At the r2SCAN meta-GGA level, InAl3PAs3 (space group No. 25) (at 4 GPa) shows an average volume per atom of 22.4 Å3/atom.
At the PBEsol+SOC level, Mg2La (space group No. 227) (remark: doubtful) shows an average DOS within approximately ±0.2 eV of the Fermi level of 0.970 states/eV per atom.
According to DFT (PBEsol), TiN has an average DOS within approximately ±0.2 eV of the Fermi level of 0.402 states/eV per atom, a mean Fermi velocity ⟨v_F⟩ of 7.301 10⁵ m/s, a Drude ħω_p (rms average over x, y and z) of 7.911 eV and a ⟨ρλ⟩ (orientational average) of 5.971 10⁻¹⁶ Ω m². As measured, it has a plasma energy of 7 eV.
According to PET-OMAD-S (machine-learned potential), TiNbMo2 (space group No. 225) has an aggregate compressional wave velocity V_P of 5.091 km/s, a transverse wave speed c_T in a polycrystalline solid of 2.008 km/s and a Debye temperature (elastic) of 269.9 K.
According to DFT (PBEsol), SrZn3Al (space group No. 107) has a bulk elastic modulus of 58 GPa.
According to r2SCAN meta-GGA, CdZnSi2SbP3 (space group No. 1) has a directional harmonic mean hole mass ⟨1/m_h*⟩⁻¹ of 0.238 mₑ and a mixing enthalpy with respect to I-4 CdZnSi2P4 and I-4 CdZnSi2Sb4 of 41.91 meV per atom.
According to DFT (PBEsol), Cu2Al (space group No. 129) has an average volume per atom of 13.2 Å3/atom.
At the Stillinger-Weber (force field) level, Cd2Zn3S2Se3 (space group R3m) (+2% biaxial strain in the (11-20) plane) shows a lowest zone-center optical phonon frequency (negative if imaginary) of 46.67 cm⁻¹.
At the HSE06 hybrid DFT level, TiSiO4 (space group No. 88) shows a calculated energy gap of 4.17 eV.
According to DFT (PBEsol), In4AsPBi2 (space group No. 82) (-0.75% biaxial strain in the (001) plane) has an average volume per atom of 31.6 Å3/atom.
At the DFT-LDA level, Y2Si (space group I4/mcm) shows an average DOS within approximately ±0.2 eV of the Fermi level of 1.593 states/eV per atom.
At the r²SCAN+rVV10 level, 2H-NbSe2 (space group No. 194) (+3% biaxial strain in the (0001) plane) shows an average volume per atom of 23.7 Å3/atom. Experimentally, unstrained NbSe2 (P63/mmc) has a volume of 21.44 Å³/atom (diffraction).
According to HSE06 hybrid DFT, NiAs-type AlAs (+2.4% biaxial strain in the (0001) plane, other dimensions held) (remark: without LO-TO splitting) has an ω_max(Γ) of 403 cm⁻¹. Experiment gives unstrained AlAs (zinc blende, F-43m) a highest zone-centre phonon of 363 cm⁻¹ (Raman).
According to r2SCAN meta-GGA, Ca2Ag3Ga (space group No. 8) has a calculated density of 5.831 g cm⁻³, an average nearest-neighbor distance of 2.818 Å, an a-axis lattice constant of 10.62 Å, a b-axis lattice constant of 4.693 Å, a lattice parameter c of 7.341 Å and an angle between the a and c axes of the conventional cell of 132.5 °.
At the HLE17 level, Ge2SnS3Se3 (space group No. 156) (remark: doubtful: the gap is so narrow that the bands may be inverted) shows a conduction-band effective mass of 0.44 mₑ.
According to AM05, B2 RhMn (on the lattice of RhGa) has an average DOS within approximately ±0.2 eV of the Fermi level of 0.814 states/eV per atom, a mean Fermi velocity ⟨v_F⟩ of 3.942 10⁵ m/s, a spin polarisation in the vicinity of the Fermi level of 75.95 % and a maximum site-projected spin moment of 3.359 μ_B. Measurements on unstrained RhMn (tetragonal CuAu (L1_0) type, P4/mmm) find an ordered moment of 2.3 μB (for Mn, 77 K, neutron diffraction).
At the DFT (PBEsol) level, Gd2AsO2 (space group No. 139) shows a formation enthalpy of -2.71 eV atom⁻¹.
At the MACE-MPA-0 (machine-learned potential) level, FePtSi2 (space group No. 123) shows a stiffness matrix element C44 of 7.45 GPa, a Poisson's ratio from the Hill-averaged bulk and shear moduli of 0.464, an aggregate compressional wave velocity V_P of 5.072 km/s, a transverse wave speed c_T in a polycrystalline solid of 1.322 km/s and a Debye temperature (elastic) of 191.4 K.
At the DFT (PBEsol) level, TiRuAl2 (space group No. 123) shows a Debye temperature (elastic) of 522.0 K.
According to DFT-LDA, CaGeBr4 (space group No. 12) (remark: doubtful: it includes the strain energy of another functional's geometry) has a formation enthalpy of -1.60 eV atom⁻¹.
At the r2SCAN meta-GGA level, L12 ZnPt3 (space group No. 221) (on the lattice of MnPt3) shows an average nearest-neighbor distance of 2.764 Å and a ⟨d⟩ from the Zn site to its 12 NNs of 2.764 Å.
At the MACE-MPA-0 (machine-learned potential) level, Hg7Se6Te (space group No. 160) shows a formation enthalpy of -0.21 eV atom⁻¹.
According to HSE06 hybrid DFT, CaAlYZn (space group No. 99) has a calculated energy gap of 0.00 eV.
At the HSE06+D3 level, SbSBr (space group C2/m) shows a shortest bond length from S to its first coordination sphere of 2.459 Å and a longest S–neighbour distance in the first coordination sphere of 2.655 Å.
According to r²SCAN+rVV10, Ra2LaFeO6 (space group Fm-3m) (remark: not the ground state) has a maximum site-projected spin moment of 2.550 μ_B.
At the optB88-vdW level, LaIn2Ge2 (space group No. 164) shows an average DOS within approximately ±0.2 eV of the Fermi level of 0.403 states/eV per atom.
According to BLYP, LaIrSb2 (space group No. 129) (remark: doubtful: it relaxed to a cell whose proportions differ from the given one's by over 8%) has an average DOS within approximately ±0.2 eV of the Fermi level of 0.806 states/eV per atom.
At the DFT (PBEsol) level, Sc2Se (space group No. 194) shows a basal-plane resistivity due to electron-phonon scattering at 300 K of 102.1 μΩ cm, a c-axis resistivity due to electron-phonon scattering at 300 K of 85.83 μΩ cm, an electron-phonon coupling parameter of 0.524 and an electron mean free path λ (300 K) of 1.595 nm.
At the SevenNet-l3i5 (machine-learned potential) level, Mg2AlBiO6 (space group No. 146) shows a Voigt–Reuss–Hill shear modulus of 81.58 GPa, an aggregate Young's modulus Y (VRH) of 208.5 GPa, a stiffness matrix element C11 of 272.2 GPa, a stiffness matrix element C12 of 108.4 GPa, a stiffness matrix element C13 of 95.68 GPa and a stiffness matrix element C33 of 265.8 GPa.
At the HSEsol level, Cr4Ni (space group Fmmm) shows a calculated energy gap of 0.00 eV.
According to HSE06 hybrid DFT, Sn2HfGeN4 (space group Cm) has a calculated energy gap of 1.84 eV.
At the HSE06 hybrid DFT level, Ge4SnSi2C (space group No. 6) shows a calculated energy gap of 0.00 eV.